## MnLi2SiSe4 [I-42m], +1.5% equibiaxial strain in (001)
GGA-PBEsol results
V/N: 22.8 A^3/atom

## Sn2AgCu3S4Se2 [P1]
PET-OMat-S (machine-learned potential) results
V/N: 22.6 A^3/atom

## GeC2N2Se2 [P-1]
rev-vdW-DF2 results
V/N: 20.6 A^3/atom

## Al3Ni3Co2 [Amm2]
MEAM (force field) results
V/N: 11.8 A^3/atom

## CoRhIrV [Pmmm], 4 GPa
GGA-PBEsol results
V/N: 12.3 A^3/atom

## Cu3BaO4 [Cmmm], ε_[001] = +2.25%, uniaxial
GGA-PBEsol results
V/N: 15.0 A^3/atom
measured: unstrained Cu3BaO4 (Cmmm): volume = 14.97 Å³/atom (diffraction)

## C10H10F6IN2P [C2/m]
r2SCAN+D3(BJ) results
V/N: 11.8 A^3/atom
measured: volume = 12.15 Å³/atom (100 K, diffraction)

## ordered CaNbSn0.5Ge0.5 [Cmcm], ε_[010] = +1%, uniaxial
SevenNet-l3i5 (machine-learned potential) results
V/N: 23.7 A^3/atom

## Hf2TiO [Cc]
GGA-PBEsol results
V/N: 15.6 A^3/atom

## Ta5NbC3 [P31m]
r2SCAN+D3(BJ)+SOC results
V/N: 13.7 A^3/atom

## SrCu2O2 [I41/amd], +1.5% biaxial strain in the (110) plane
rigid-ion Morse (force field) results
remark: doubtful: it relaxed to a cell whose proportions differ from the given one's by over 8%
V/N: 13.8 A^3/atom

## Nb4C5 [I4/m]
r²SCAN results
V/N: 12.2 A^3/atom

## Hg3BeSTe3 [R3m]
GGA-PBEsol results
V/N: 29.1 A^3/atom

## In2ScKBr6 [R3], ordering with R3 symmetry, 60% of pairs unlike
HSE results
V/N: 37.4 A^3/atom

## ZrSiSe4 [I4_1/a]
GGA-PBEsol results
V/N: 21.7 A^3/atom

## ordered Si0.3Ge0.7 [I-4m2]
r²SCAN results
V/N: 21.9 A^3/atom

## Rh4VNb3 [I4/mmm]
GGA-PBEsol results
V/N: 14.8 A^3/atom

## AuYO2 [P6_3/mmc]
r²SCAN results
V/N: 16.5 A^3/atom

## PtMnS2 [R-3m], (0001)-layered antiferromagnetic order
GGA-PBEsol results
V/N: 14.9 A^3/atom

## Co4TiGe6 [I-42m]
r²SCAN results
V/N: 14.3 A^3/atom

## α-cadmium sulphate
MACE-MPA-0 (machine-learned potential) results
V/N: 12.8 A^3/atom
measured: volume = 12.12 Å³/atom (diffraction)

## ordered GeS0.5Te0.5 [R3m]
GGA-PBEsol results
V/N: 22.4 A^3/atom

## SnSi8C [R3m]
GGA-PBEsol results
V/N: 19.2 A^3/atom

## Sr2HfTiO6 [P4/mmm], at 10 GPa
WC results
V/N: 12.3 A^3/atom

## Ti2LuYO6 [P-3m1]
r²SCAN results
V/N: 12.5 A^3/atom

## MgGa2SnN4 [Pmm2], -3.6% uniaxial strain along [010]
SevenNet-l3i5 (machine-learned potential) results
V/N: 12.8 A^3/atom

## Hg2MgSTe2 [Cm]
HSE results
V/N: 31.2 A^3/atom

## Fe2Co3Pt [P-3m1], +2.4% uniaxial strain along [0001]
PET-OMat-S (machine-learned potential) results
V/N: 12.3 A^3/atom

## BiAg2AsSe4 [Imma], 3 GPa
GGA-PBEsol results
V/N: 21.5 A^3/atom

## Ga7AlAs2Sb6 [Pm]
PET-OMAD-S+D3(BJ) (machine-learned potential) results
V/N: 26.1 A^3/atom

## In2B2As3Sb [Fmm2], at 1 GPa
OFR2 results
V/N: 21.2 A^3/atom

## SnGe3Si10 [R3m]
GGA-PBEsol results
V/N: 21.4 A^3/atom